DFT results

| Compound | Space group | Case | Method | V/N [Å3/atom] | measured |
|---|---|---|---|---|---|
| Na2LiPS4 | I-4, no. 82 | - | HSE06 | 21.5 | - |
| RbTa(PO4)2 | R-3, no. 148 | - | r2SCAN | 15.5 | - |
| Li9Cr2N7 | P1, no. 1 | - | r2SCAN | 9.9 | - |
| Ca2VN3 | Cmc21, no. 36 | - | PBE | 15.3 | Ca2VN3 (C2/c): volume 14.09 Å³/atom (293 K, diffraction) |
| Rb2MoCl4 | I4/mmm, no. 139 | - | r²SCAN+rVV10 | 31.1 | - |
| Er5C2N2 | C2/m, no. 12 | - | LDA | 15.9 | - |
| Cs3Ru2O8 | R-3m, no. 166 | - | r2SCAN | 21.1 | - |
| LiMnFeF6 | R3, no. 146 | - | HSE06 | 12.2 | - |
| AgPO3 | P41, no. 76 | - | PBE | 21.9 | AgPO3 (P21/c): volume 13.24 Å³/atom (293 K, diffraction) |
| Zr5GeSb3 | P63/mcm, no. 193 | - | PBE | 21.3 | - |
| Na2Al2As2O | P-6m2, no. 187 | nonmagnetic calculation | r2SCAN | 19.4 | - |
| Na2PdH2 | I4/mmm | - | r2SCAN | 13.9 | - |
| KCoN | P42/mmc, no. 131 | - | r2SCAN | 19.0 | - |
| LiNdSb2 | P4/nmm, no. 129 | - | PBE | 25.7 | - |
| CsRbMgFeF6 | I-4m2, no. 119 | - | r2SCAN | 14.6 | - |
| VIrSi | Pnma, no. 62 | - | r2SCAN | 14.0 | - |
| ZrRu2B | Fm-3m, no. 225 | - | r2SCAN | 13.6 | - |
| Cr3O4 | Immm, no. 71 | - | r²SCAN+U | 10.4 | - |
| Mn2CrTaO6 | R3, no. 146 | - | PBE+U | 11.7 | - |
| LiLaTi2O6 | R3, no. 146 | - | r2SCAN | 12.8 | - |
| Lu3SeSF5 | R3m, no. 160 | - | r²SCAN+rVV10 | 14.2 | - |
| CuBr2Cl4 | P-1, no. 2 | - | PBE | 38.6 | - |
| BaSn2S4 | C2, no. 5 | - | r2SCAN | 28.7 | - |
| EuF2 | Fm-3m, no. 225 | - | r²SCAN+rVV10 | 16.1 | volume 16.23 Å³/atom (diffraction) |